| formula | symmetry | system | lab value | theory | remark | result |
|---|---|---|---|---|---|---|
| K3TaSeTe3 | R3m | -0.5% uniaxial strain along [0001] | - | GLLB-SC | - | computed minimum direct band gap 2.428 eV |
| tetragonal Cu₂LaYS₄ | I4̄m2 | - | - | PET-MAD-S 1.6 (machine-learned potential) | without LO-TO splitting | highest-frequency Γ mode without LO–TO splitting 297 cm^-1 |
| Nb15Co | Cmmm | -0.8% uniaxial strain along [010] | - | PET-MAD-S 1.6 (machine-learned potential) | - | V/N 17.6 Å³ per atom |
| tetragonal ZnY₂SnN₄ | I4̄2m | - | - | GW (G₀W₀@r2SCAN) | - | computed energy gap 1.61 eV |
| monoclinic AgCu₄NiSn₂ | Pm | biaxially strained by +2% in the (010) plane | - | PBEsol | - | V/N 14.7 Å³ per atom |
| monoclinic Ca₂Fe₂Pb₂C | C2/m | biaxially strained by -4.5% in the (001) plane | - | PBEsol | - | electronic density of states near the Fermi level (within about 0.2 eV) 0.640 states/eV per atom; energy difference ΔE with respect to the unstrained lattice 24.47 meV atom⁻¹; average in-plane normal stress (+ tensile, − compressive) -4.078 GPa |
| HfZrAl4 | F-43m | - | - | RPA@r2SCAN | - | formation energy from the elements -0.50 eV/atom |
| trigonal Ca₂PbCl₆ | P3̄1m | biaxially strained by +1.5% in the (0001) plane, cell otherwise fixed | - | TASK | - | computed energy gap 5.69 eV |
| cubic MgCoIrSn | F4̄3m | biaxially strained by -3% in the (110) plane | - | PBEsol | - | net magnetization 0.07 Bohr magnetons per atom |
| Pb3Sn2Se5 | I4/mmm | +1% biaxial strain in the (001) plane, other dimensions held | - | MACE-MPA-0 (machine-learned potential) | - | energy difference ΔE with respect to the unstrained lattice 2.058 meV atom⁻¹; average in-plane normal stress (+ tensile, − compressive) 1.094 GPa |
| trigonal Hf₂MoSiC₄ | P3m1 | P3m1 ordering, 20% unlike pairs | - | r2SCAN | - | electronic density of states near the Fermi level (within about 0.4 eV) 0.339 states/eV per atom; total energy minus that of the P3m1 configuration in which 40% of pairs are unlike 9.169 meV atom⁻¹ |
| monoclinic C₄H₁₀N₂O₄ | P2₁/c | - | volume 7.74 Å³/atom (313 K, diffraction) | r2SCAN+D3(BJ) | - | V/N 8.1 Å³ per atom |
| rhombohedral NiPbH₆ | R3̄m | biaxially strained by -2.4% in the (101̄0) plane | - | HSE06 | - | computed minimum direct band gap 3.114 eV; energy difference ΔE with respect to the unstrained lattice 3.478 meV atom⁻¹; average in-plane normal stress (+ tensile, − compressive) -2.319 GPa |
| tetragonal Rb₃RhO₄ | I4/mmm | -2% axial strain in the [100] direction | - | PBEsol | - | V/N 19.1 Å³ per atom |
| trigonal ytterbium oxysulfide | P3̄m1 | at 3 GPa | - | HSE06 | - | V/N 14.9 Å³ per atom |
| Y2H2FBr3 | P3m1 | - | - | MN12-SX | - | computed minimum direct band gap 4.823 eV |